Calculated properties

Formula; Space group; Case; Theory; Remark; Result; observed
corundum O₃V₂; #167; -2% equibiaxial strain in (101̄0); MACE-MPA-0 (machine-learned potential); -; volume 10.5 Å³ per atom; unstrained O3V2 (R-3c): volume = 9.91 Å³/atom (diffraction)
YSc2N; R-3m; -; PBEsol; -; "lattice constant a 3.237 Å; lattice constant c 25.16 Å; density 4.208 g/cm³; mean distance to the nearest neighbour 2.476 Å"; -
Au2Sn; I4/mmm; -; r2SCAN; -; volume 20.1 Å³ per atom; -
Au₂Nb₃; #139; -2.4% equibiaxial strain in (001); r2SCAN; without LO-TO splitting; highest zone-center phonon frequency 251 cm⁻¹; -